Computed values

Within r2SCAN, CaSnGe2 (calcium tin germanide) (P4/mmm, #123) (remark: doubtful) is found to have a mean carrier speed at the Fermi energy of 7.114 10⁵ m/s.
SiO2 (Cc, #9) (-1.5% axial strain in the [100] direction) was studied in non-SCC DFTB (tight binding), where its elastic strain energy equals 0.439 meV atom⁻¹ and its uniaxial stress σ (positive in tension) equals -0.683 GPa.
InNaO (P4/mmm) (-0.5% biaxial strain in the (001) plane) was studied in PBEsol, where its density of states N(E) averaged over approximately E_F ± 0.2 eV equals 0.220 states/eV per atom, its elastic strain energy equals 0.398 meV atom⁻¹ and its average of the two in-plane principal stresses (tension taken as positive) equals -0.513 GPa.
Within TPSS, a free-standing 2D crystal of As2S3 (constrained to the As2Se3 lattice) is found to have an electron affinity of 4.86 eV.
the Co-Cu compound CoCu2 (P-3m1, #164) was studied in EAM (force field) (remark: without LO-TO splitting), where its highest Γ-point phonon frequency equals 255 cm-1.
Within AM05, MgPbSSe (R3m, #160) (remark: without LO-TO splitting) is found to have a highest Γ-point phonon frequency of 233 cm-1.
defect chalcopyrite CdAl2Te4 (I-4) was studied in PBE+D3(BJ), where its cell volume per atom equals 32.0 Å³ per atom.
Within PBEsol, WN (P63/mmc) (-1.5% biaxial strain in the (0001) plane) is found to have a length of lattice vector a of 2.793 Å, a lattice constant c of 11.62 Å, a ρ_calc of 16.75 g/cm3, a nearest-neighbor distance averaged over all atoms of 2.152 Å, a shortest W–neighbor distance in the first coordination shell of 2.134 Å and a d_max from W to its first coordination shell of 2.206 Å. In experiments on unstrained WN (phase not stated), the density is 15940 kg/m³.
CuAu-ordered GaAlN2 (P-4m2) was studied in PBE, where its bulk modulus equals 183 GPa.
Within MACE-MPA-0 (machine-learned potential), SnWO5 (tin tungsten oxide) (I4mm, #107) (remark: without LO-TO splitting) is found to have a highest Γ-point phonon frequency of 929 cm-1.
Within PBEsol, KLaRu2O6 (Amm2) (+3.6% biaxial strain in the (001) plane) is found to have a lowest zone-center optical phonon frequency (negative if imaginary) of 97.56 cm-1.
Within SCAN, TiVO4 (titanium vanadium oxide) (I-4m2, #119) (relaxed from F222) (remark: doubtful: it includes the strain energy of another functional's geometry) is found to have an E_f of -2.98 eV atom⁻¹.
Within LDA, the Ru-Pt-Ni compound Ru2PtNi (P3m1, #156) (ε_biax = -1.5% in the (0001) plane, all other strains zero) (remark: doubtful: the k-mesh, or the interpolation on it, may be too coarse) is found to have a density of states N(E) averaged over approximately E_F ± 0.2 eV of 1.257 states/eV per atom.
ordered Cd0.25Zn0.75S (P3m1, #156) ((10-10)-plane biaxial strain: +1.5%) was studied in HSE06@PBE, where its calculated E_g (direct) equals 2.348 eV. When Cd0.25Zn0.75S (alloy, P63mc) is measured, the band gap is 3.2 eV (film, optical absorption).
ThCu2H2 (P6/mmm) was studied in r2SCAN, where its ρ_calc equals 9.783 g/cm3, its nearest-neighbor distance averaged over all atoms equals 2.066 Å, its length of lattice vector a equals 4.238 Å, its lattice constant c equals 3.942 Å and its mean distance between the copper site and the 2 closest atoms equals 1.971 Å.
α-BeO (-3% axial strain in the [0001] direction) was studied in PBEsol, where its mean lateral strain ε_lat equals 0.547 %.
KNbO2S (P4mm) was studied in PBEsol, where its calculated E_g (direct) equals 1.660 eV.
W2SSe3 (P3m1) (-0.5% uniaxial strain along [1-100]) was studied in PBE+D3(BJ), where its cell volume per atom equals 19.1 Å³ per atom.
β-WB (Cmcm) (-0.75% uniaxial strain along [001]) was studied in MACE-MPA-0 (machine-learned potential), where its elastic strain energy equals 0.863 meV atom⁻¹ and its uniaxial stress σ (positive in tension) equals -3.549 GPa.
ScBiAl2O6 (scandium bismuth aluminum oxide) (I-42m, #121) (10 GPa) was studied in LDA, where its volumetric strain equals -4.070 %.
Within PBE, the Au-Cu-Ag compound Au3Cu2Ag3 (P-4m2, #115) ((001)-plane biaxial strain: -1.5%) is found to have a strain perpendicular to the (001) plane of 2.053 %.
VReS3Te (P3m1, #156) was studied in PBE+D3(BJ), where its E_f equals -0.50 eV atom⁻¹.
Sr2InVS6 (strontium indium vanadium sulfide) (Pmm2, #25) was studied in PBEsol, where its length of lattice vector a equals 4.385 Å, its length of lattice vector b equals 8.352 Å, its lattice constant c equals 6.519 Å, its ρ_calc equals 3.710 g/cm3, its nearest-neighbor distance averaged over all atoms equals 2.440 Å and its shortest V–neighbor distance in the first coordination shell equals 2.140 Å.
Within r2SCAN, HfSiO4 (I-4m2) (remark: doubtful: it includes the strain energy of another functional's geometry) is found to have an E_f of -3.21 eV atom⁻¹. In the lab, HfSiO4 (hafnon (zircon structure), I41/amd) shows a formation enthalpy of -2050.6 kJ/mol (298 K, drop solution calorimetry).
Within PBE, LiFeS2 (lithium iron sulfide) (P-3m1, #164) (+5.4% [0001]/[1-100] shear strain) is found to have a density of states N(E) averaged over approximately E_F ± 0.2 eV of 0.834 states/eV per atom, a mean carrier speed at the Fermi energy of 1.319 10⁵ m/s, a spin polarization near the Fermi level of -93.02 % and a maximum site-projected spin moment of 0.882 μB.
Within r2SCAN, CdZnGe4O10 (Amm2, #38) ((001)-plane biaxial strain: -1.6%) is found to have an electron band mass of 0.24 m0.
the Pt-Ni-Al compound PtNi3Al4 (Cmmm, #65) was studied in PBE, where its density of states N(E) averaged over approximately E_F ± 0.2 eV equals 0.400 states/eV per atom.
Ni2Ge (nickel germanide) (P63/mmc, #194) (+3% axial strain in the [0001] direction) was studied in PBEsol, where its mean lateral strain ε_lat equals -0.635 %.
Within PBE, Ba2ZrPbO6 (barium zirconium lead oxide) (P4/mmm, #123) ((110)-plane biaxial strain: +1%) is found to have a cell volume per atom of 15.8 Å³ per atom.
CSi3 (P3m1, #156) (+1% axial strain in the [0001] direction) was studied in GFN1-xTB (tight binding), where its cell volume per atom equals 16.4 Å³ per atom.
Within LAK, CaZnO2 (calcium zinc oxide) (P3m1, #156) is found to have an E_f of -2.35 eV atom⁻¹.
Within LDA+U, CsMgF3 (Pm-3m) is found to have a calculated band-gap energy of 6.64 eV.